First-principles data

NiPtCoFe [Pmmm]
functional: DFT-PBE
magnetic moment: 1.39 μB/atom
observed: Fe0.25Co0.25Ni0.25Pt0.25 (alloy, Fm-3m): saturation moment per atom = 1.464 μB (magnetization isotherm at 50 K)

Co3Si2 [P-6m2]
functional: AM05
magnetic moment: 0.17 μB/atom

Nb5Mn4P4 [I4/m]
functional: DFT-PBE
magnetic moment: 0.00 μB/atom

L12 Fe3Pt [Pm-3m]
functional: DFT-PBE
magnetic moment: 2.13 μB/atom
observed: saturation moment per atom = 2.2 μB (Cu3Au (L1_2) type, ordered, extrapolated to 0 K, magnetization)

Ni4Pt [R-3m], (0001)-plane biaxial strain: -1%
functional: rVV10
magnetic moment: 0.59 μB/atom

Ga2Ag3Fe3 [Pmmm]
functional: DFT (r2SCAN)
magnetic moment: 1.02 μB/atom

Tl2CoP2O7 [P-421m]
functional: DFT (r2SCAN)
magnetic moment: 0.00 μB/atom

Sb2TaReO8 [I-4]
functional: DFT (r2SCAN)
magnetic moment: 0.01 μB/atom

In12Ni4Ba [Im-3]
functional: DFT-PBE
magnetic moment: 0.00 μB/atom

Mn3CoLi2O8 [R3m], (0001)-plane biaxial strain: -0.5%
functional: DFT-PBEsol
magnetic moment: 0.43 μB/atom

HfCoLa2O6 [P4/mmm]
functional: DFT-PBEsol
remark: doubtful
magnetic moment: 0.05 μB/atom

SrMn2As2 [P-3m1], -1.6% biaxial strain in the (0001) plane
functional: DFT-PBE
magnetic moment: 0.00 μB/atom